First-principles data

[r2SCAN] C2Cl4N3P [Cmcm] (remark: doubtful: it includes the strain energy of another functional's geometry): energy of formation = -0.26 eV per atom
[r2SCAN] In2Se3S2 [Cm] (remark: doubtful): hole mass (harmonic mean over directions) = 0.853 m_e
[LDA] HfWSeTe3 [Pm]: calculated band gap = 0.00 eV
[LDA] MnFeSn [Pnma] (remark: doubtful: it includes the strain energy of another functional's geometry): energy of formation = 0.22 eV per atom
[r²SCAN+D3(BJ)] 2H-TaS2 [P63/mmc], +1.2% uniaxial strain along [1-100]: volume = 19.4 Å³ per atom [lab value: unstrained TaS2 (P63/mmc): volume 19.18 Å³/atom (diffraction)]
[PET-OMat-S (machine-learned potential)] SrNiPdSn2 [P4/nmm]: volume = 22.7 Å³ per atom
[r²SCAN+D3(BJ)] In2GaTeSe2 [Cm]: hole mass (harmonic mean over directions) = 0.222 m_e
[MACE-MPA-0 (machine-learned potential)] CsGeO [I4/mmm] (remark: doubtful: it relaxed to a cell whose proportions differ from the given one's by over 8%): energy of formation = -0.95 eV per atom
[HSE06+D3] C18H4F4N4O4 [P-1]: density = 1.802 g/cm³, mean distance to the nearest neighbour = 1.270 Å, lattice constant a = 4.232 Å, lattice constant b = 6.091 Å, lattice constant c = 15.19 Å, mean distance from the O site to its 2 nearest neighbours = 1.368 Å
[LDA] Ba5Ga5Sn [P-6m2], biaxially strained by -2.4% in the (0001) plane: density of states within about 0.4 eV of the Fermi level = 0.455 states/eV per atom
[PET-MAD-S 1.6 (machine-learned potential)] Ga3Al5N7Sb [P3m1]: energy of formation = -1.02 eV per atom
[WC] LiSr2RuO6 [I4/m] (remark: doubtful): energy of formation = -2.08 eV per atom
[LDA] PbCa3O4 [Pm-3m]: hole mass (harmonic mean over directions) = 0.118 m_e
[r2SCAN] YCu2Ga2 [P4/nmm] (remark: doubtful): density of states within about 0.2 eV of the Fermi level = 0.465 states/eV per atom
[MACE-MPA-0 (machine-learned potential)] ScNi4Zn [F-43m]: volume = 12.9 Å³ per atom
[HSE06] Zn3CuSe4 [P-43m] (remark: doubtful: the average over energy may be far from the value at the Fermi level itself, and can even change the other way): density of states within about 0.2 eV of the Fermi level = 0.403 states/eV per atom
[PET-OMat-S (machine-learned potential)] Au2CdPbS4 [Pmn21]: volume = 26.9 Å³ per atom
[r2SCAN] ordered ZrS1.5Se0.5, 2D slab: ionization potential = 6.46 eV
[SevenNet-l3i5 (machine-learned potential)] MgCdZn4O6 [P3m1]: bulk modulus = 122 GPa
[BEEF-vdW] Mn5Pt3 [P4/mmm]: density of states within about 0.2 eV of the Fermi level = 1.189 states/eV per atom, spin polarisation near the Fermi level = 31.16 %, largest spin moment on one atom = 3.297 μB
[HSE12] ordered Mg0.5Cd0.5Y3In2 [P4/mmm]: volume = 26.4 Å³ per atom
[PBEsol] Pt2ZnPb2 [P-3m1]: bulk modulus = 72 GPa
[r2SCAN] PtAgCuAl5 [P3m1]: volume = 15.7 Å³ per atom
[r²SCAN+D3(BJ)] AsOF [Cc], pressurized to 8 GPa: mean electron mass = 0.87 electron masses
[r²SCAN+rVV10] TiNiAl6 [C2], -2.4% uniaxial strain along [100], other dimensions held: calculated band gap = 0.00 eV
[r2SCAN] ordered Mg0.25Cd0.75Se [C2/m]: volume = 22.4 Å³ per atom
[PBEsol] Ga2AlB2N5 [R3m]: mean electron mass = 0.42 electron masses
[DD-r²SCANH] C2H4N2S2 [P21/c], pressurized to 1 GPa: calculated band gap = 4.08 eV
[HSEsol] Pd2Ni3In2 [C2/m], +3% [100]/[010] shear strain: density of states within about 0.2 eV of the Fermi level = 0.377 states/eV per atom, energy relative to the unstrained cell = 2.422 meV/atom, shear stress = 1.952 GPa
[PET-MAD-S 1.6+D3(BJ) (machine-learned potential)] ordered Mg0.5Zn0.5Se [P3m1]: volume = 24.1 Å³ per atom
[LDA] Al4BP5 [R3m]: hole mass (harmonic mean over directions) = 0.335 m_e
[HSE06+D3] MgIn2SnO6 [P-3m1]: density = 6.057 g/cm³, mean distance to the nearest neighbour = 2.059 Å, lattice constant a = 3.326 Å, lattice constant c = 13.41 Å, mean distance from the In site to its 4 nearest neighbours = 2.038 Å